crystal  symmetry  case  expt.  method  remark  volume per atom [Å^3/atom]
ZrNbMo4  P-3m1  -  -  HSE06  -  16.6
InGa₅Bi₆  No. 156  under 8 GPa  -  PBEsol  -  28.4
SrPtGeSi₂  No. 42  -  -  MACE-MPA-0 (machine-learned potential)  -  19.5
rock-salt PbSe  No. 225  -  volume 28.67 Å³/atom (298 K, diffraction)  optB88-vdW  -  29.8
LuIn₂GaO₆  No. 187  -  -  r2SCAN  -  12.8
MgHgGe₂As₄  No. 82  -1.2% uniaxial strain parallel to [001]  -  PET-OMAD-S (machine-learned potential)  -  24.7
In4NPSbAs  I-4  -  -  PET-OMat-S (machine-learned potential)  -  26.0
Si-III  -  -  volume 18.26 Å³/atom (diffraction)  SCAN  -  18.2
B1 TiC  -  -  volume 10.13 Å³/atom (diffraction)  PET-OMat-S (machine-learned potential)  -  10.2
Si₃CSn₂  No. 44  under biaxial strain of -1.5% in the (100) plane  -  r2SCAN  -  20.3
SrAgIn₂Ge  No. 107  -  -  MS-B86bl  -  25.1
ZnTaVO₆  No. 1  under biaxial strain of +3% in the (001) plane  -  PBEsol  -  14.9
La₂AgIn₃  No. 156  under 4.5 GPa  -  MS1  -  25.6
RbTlHgS₂  No. 13  -  -  PET-OMAD-S (machine-learned potential)  -  32.8
B20 NiSi  No. 198  -  NiSi (Pnma): volume 12.15 Å³/atom (diffraction)  PET-MAD-S 1.6 (machine-learned potential)  -  11.2
Co₈Si₃Ge  No. 221  -  -  PET-OMat-S (machine-learned potential)  -  12.5
GaSb4P2As3  I-4m2  -  -  r²SCAN+rVV10  -  27.5
L21 MnFe₂Si  -  -1.5% uniaxial strain parallel to [001]  unstrained MnFe2Si (Fm-3m): volume 10.92 Å³/atom (diffraction)  HSE06  doubtful  13.4
Al₂InGa₂As₅  No. 8  -  -  PBEsol+D3(BJ)  -  23.3
In₂BiSbS₂  No. 8  -1% uniaxial strain parallel to [010]  -  vdW-DF3-opt1  -  28.7
BaZrO₃  No. 148  -  BaZrO3 (Pm-3m): volume 14.73 Å³/atom (diffraction)  r2SCAN  -  16.4
Ti₃Fe₂Zn  No. 123  -  -  PBEsol  -  13.2
Zr₂VAl₃  No. 166  +2.4% uniaxial strain parallel to [0001]  -  r2SCAN  -  18.0
Ag2SnSTe2  Cmc21  -  -  PET-OMat-S (machine-learned potential)  -  30.9
KNbO₃  No. 148  -  KNbO3 (P4mm): volume 12.98 Å³/atom (diffraction)  PET-MAD-S 1.6 (machine-learned potential)  -  15.2
Y₂AgAuTe  No. 187  under 1.5 GPa  -  TM  -  25.4
delafossite AgAlO2  R-3m  -0.75% uniaxial strain along [1-100]  unstrained AgAlO2 (P63/mmc): volume 11.09 Å³/atom (diffraction)  PBEsol  -  10.9
AlHfNbO₆  No. 163  -  -  SevenNet-0 (machine-learned potential)  -  11.1
ZrVP  No. 139  -  ZrVP (Pnma): volume 15.39 Å³/atom (diffraction)  SevenNet-l3i5 (machine-learned potential)  -  15.5
Co₄Ni₄AsP₃  No. 107  under 2.5 GPa  -  r2SCAN  -  11.1
Co₂ZnSi  No. 65  -  -  r2SCAN  -  10.8
BaAgP  No. 194  -  volume 25.76 Å³/atom (diffraction)  SCAN+rVV10  -  25.6